{"compound": "CoPtCu", "space_group": "P4mm", "method": "EAM (force field)", "bulk modulus B0 [GPa]": 178}
{"compound": "monoclinic Al3Ga2Mg2", "space_group": "#12", "method": "PBEsol", "bulk modulus B0 [GPa]": 63}
{"compound": "monoclinic Al2InP2As", "space_group": "#8", "method": "PBEsol", "bulk modulus B0 [GPa]": 75}
{"compound": "monoclinic In2Sr3As4", "space_group": "#12", "method": "SevenNet-l3i5 (machine-learned potential)", "bulk modulus B0 [GPa]": 31}
{"compound": "rhombohedral Ca6Ba", "space_group": "#148", "method": "PET-MAD-S 1.6 (machine-learned potential)", "bulk modulus B0 [GPa]": 17}
{"compound": "cubic Pb7SnCu4", "space_group": "#215", "method": "PET-OMat-S (machine-learned potential)", "bulk modulus B0 [GPa]": 44}
{"compound": "Li", "space_group": "Im-3m", "method": "r2SCAN", "bulk modulus B0 [GPa]": 13, "measured": "bulk modulus = 11.6 GPa (experimental value quoted from Kittel's table)"}
{"compound": "triclinic ordered TaTe4I0.5Cl0.5", "space_group": "#1", "method": "PET-OMAD-S+D3(BJ) (machine-learned potential)", "bulk modulus B0 [GPa]": 37}